DFT-PBEsol run on HfWN2 (P3m1, trigonal) (remark: doubtful) finished: average Fermi velocity = 2.290 10⁵ m/s
GW (G₀W₀@PBE) run on lead titanate (R3m, rhombohedral), +2% axial strain in the [0001] direction finished: calculated bandgap = 3.75 eV
HSE06@PBE run on BaCaGa4O8 (Imm2, orthorhombic) finished: calculated bandgap = 4.90 eV
DFT-PBEsol run on Mg3ZnO4 (Cm, monoclinic) finished: harmonic average of the effective mass of holes over crystal directions = 2.153 mₑ
PW91 run on FeO (Fm-3m), -1% biaxial strain in the (001) plane finished: N(E) within ~0.2 eV of EF = 0.610 states/eV per atom, average Fermi velocity = 3.273 10⁵ m/s, spin polarization ratio near the Fermi energy = -99.52 %, largest single-site spin moment (m_max) = 3.637 μ_B; vs expt.: FeO (Fm-3m): ordered moment 4.03 μB (for Fe, for the composition Fe₀.₉₉O, at 8 K, by neutron diffraction, on a powder)
PET-OMat-S (machine-learned potential) run on Al3PAs2 (Cc, monoclinic) finished: formation enthalpy = -0.53 eV/atom
rVV10 run on GeSiS2Se2 (C2), C2 order with 67% unlike pairs finished: calculated bandgap = 1.74 eV
DFT-PBEsol run on SrZrRu6Si4 (P6/mmm, hexagonal), under 4 GPa pressure finished: N(E) within ~0.4 eV of EF = 0.818 states/eV per atom
DFT-PBE run on B3Ta3N8 (Pm) finished: crystallographic density Dx = 7.189 g/cm^3, average nearest-neighbour interatomic distance = 1.700 Å, lattice parameter a = 7.059 Å, b = 3.002 Å, unit cell dimension c = 8.256 Å, cell angle beta (conventional cell) = 114.9 deg
MACE-MPA-0 (machine-learned potential) run on lithium bismuthate (R-3c, rhombohedral) finished: C44 = 55.77 GPa
DFT-PBE run on CaF2-type PtGa2 finished: C44 = 27.42 GPa, Hill-averaged Poisson ratio = 0.407, polycrystalline longitudinal elastic wave velocity vl = 3.720 km/s, polycrystalline transverse sound velocity = 1.473 km/s, elastic Debye temperature θD = 189.4 K
DFT-PBEsol run on GeWO5 (I4mm, tetragonal), under 1.5 GPa pressure finished: volumetric strain = -1.079 %
GW (G₀W₀@PBE) run on rhombohedral barium titanate finished: calculated bandgap = 4.25 eV; vs expt.: BaTiO3 (P4mm): band gap 3.3 eV (n-type)
HSE06@PBE run on CdAg6Cl8 (I4/mmm), on the lattice of MgAg6Cl8 finished: calculated bandgap = 2.53 eV
DFT-PBE run on ZnCdTe2 (R3m, rhombohedral), (0001) plane strained biaxially by +1.5% finished: mean atomic volume = 33.5 Å3/atom
PBE+U run on K2NiFeF7 (Imma, orthorhombic) finished: mean atomic volume = 14.9 Å3/atom
DFT-PBE run on TaMo3 (I4/mmm, tetragonal) finished: mean atomic volume = 16.3 Å3/atom
DFT-PBEsol run on ScBi2FeO6 (R3, rhombohedral), (0001) plane strained biaxially by +2.4% finished: largest single-site spin moment (m_max) = 3.936 μ_B, strain energy = 12.49 meV/atom, average in-plane normal stress (+ tensile, − compressive) = 6.537 GPa
r²SCAN+rVV10 run on GaB5N3P3 (Amm2) finished: mean atomic volume = 13.2 Å3/atom
MACE-MPA-0+D3(BJ) (machine-learned potential) run on Cs2CuInI6 (Fm-3m), at 1 GPa (remark: without LO-TO splitting) finished: highest phonon wavenumber at q = 0 (without LO–TO splitting) = 136 1/cm
DFT-PBEsol run on InNa2AgO2 (I4mm) finished: crystallographic density Dx = 4.936 g/cm^3, average nearest-neighbour interatomic distance = 2.119 Å, lattice parameter a = 4.521 Å, unit cell dimension c = 9.895 Å, average distance from the In site to the atoms in its nearest-neighbour shell = 2.140 Å
DFT (LDA) run on Ti2PdAg (Pmm2, orthorhombic) finished: calculated bandgap = 0.00 eV
DFT (LDA) run on lanthanum scandate (R-3c, rhombohedral) finished: mean atomic volume = 12.7 Å3/atom; vs expt.: LaScO3 (Pnma): volume 13.31 Å³/atom (diffraction)
MACE-MPA-0 (machine-learned potential) run on IrAgNiAl9 (P4mm, tetragonal) finished: bulk modulus B = 116 GPa
rev-vdW-DF2 run on B2NP (P-6m2, hexagonal) (remark: without LO-TO splitting) finished: highest phonon wavenumber at q = 0 (without LO–TO splitting) = 1334 1/cm
DFT-PBEsol run on TiSnS4 (I-4m2, tetragonal) (remark: doubtful) finished: electron effective mass m* = 0.52 mₑ
DFT (r2SCAN) run on zinc-blende GaSb (F-43m) finished: mean atomic volume = 28.9 Å3/atom
DFT (r2SCAN) run on In2GaAlS6 (R3, rhombohedral) finished: harmonic average of the effective mass of holes over crystal directions = 0.689 mₑ
PET-OMat-S (machine-learned potential) run on ZrNb3 (Cmmm), +1.2% biaxial strain in the (001) plane finished: strain energy = 2.155 meV/atom, average in-plane normal stress (+ tensile, − compressive) = 1.488 GPa
DFT-PBE run on Cr2HfTiN4 (P2/m, monoclinic) finished: minimum first-shell coordination distance d_min of Hf = 2.187 Å, longest Hf–X distance (X = first-shell neighbor) = 2.188 Å
DFT-PBEsol run on WC-type niobium nitride (remark: doubtful: it includes the strain energy of another functional's geometry) finished: ΔE relative to the B1 phase = -163.7 meV/atom
DFT-PBEsol run on In2Ga3N5 (R3m, rhombohedral), (0001) plane strained biaxially by -1.2% finished: lattice parameter a = 3.273 Å, unit cell dimension c = 41.23 Å, crystallographic density Dx = 6.626 g/cm^3, average nearest-neighbour interatomic distance = 1.984 Å, minimum first-shell coordination distance d_min of Ga = 1.913 Å, longest Ga–X distance (X = first-shell neighbor) = 1.992 Å